Simulation summary

compound; symmetry; system; experimental value; functional; calculated E_g [eV]
Cs(PF6)He2; Fm-3m; -; -; r2SCAN0; 11.53
As6Mn7Se2Sr4; #8; -; -; r2SCAN+rVV10; 0.68
LiMn2FeO4; I-4; -; -; HSE06; 2.40
Ba2Na2OTe2; #139; start: r²SCAN; -; GW (G0W0@r2SCAN); 3.16
F6PbSn2; #2; -; -; DD-r2SCANH with spin-orbit coupling; 5.13
BaZn2Sb2; Pnma; -; -; HSE06; 0.23
Ag2O2Sr; #141; -; -; HSE06; 2.66
La2S2Se; #62; -; -; HSE06; 1.54
BeClH; #36; -; -; HSE06; 6.80
mitrofanovite Pt3Te4; R-3m; -; band gap = 0 eV (trigonal layered mitrofanovite, metallic, no gap); r2SCAN+rVV10; 0.00
PdAg2S; Cmcm; -; -; HSE06; 0.00
CaGaHSi; #156; -; -; HSE06; 0.76
rubidium hexaiodostannate; #225; -; -; HSE06; 0.69
BaMnP2Ru; #123; -; -; r2SCAN; 0.00
AsBeGaTe; #156; -; -; r2SCAN+rVV10; 1.16
Mn3S4; #141; -; -; r2SCAN; 0.08
LiAg2AuCl6; P-1; -; -; HSE06; 1.79
Ag3CsP2Tl2; #166; -; -; HSE06; 1.18
CaGeLi2; #58; -; -; HSE06; 0.29
Sr2Fe2O5; Pnma; -; Sr2Fe2O5 (Ima2): band gap = 2.0 eV (film, optical transmission edge); r2SCAN+U; 2.27
BaBr3Li; #167; -; -; HSE06; 5.27
BaPtAs; P213; -; -; HSE06; 0.00
Li5CrBr8; Cmmm; -; -; r2SCAN; 2.36
AlF6Lu; #225; -; -; HSE06; 9.47
NaORb; #129; -; -; HSE06; 3.81
Ag4CoO4; #137; -; -; r2SCAN; 0.00
Bi2O2S; Pnma; -; -; DD-r2SCANH with spin-orbit coupling; 1.41
BiO6SbTi; #149; -; -; HSE06; 3.09
spinel CdIn2Se4; Fd-3m; -; CdIn2Se4 (phase not stated): band gap = 1.55 eV (298 K); HSE06; 1.14
CsAuCl6; R-3m; -; -; HSE06; 1.75
Mo2O11Ta2; #166; -; -; HSE06; 4.04
ClTeY; #129; -; -; HSE06; 1.20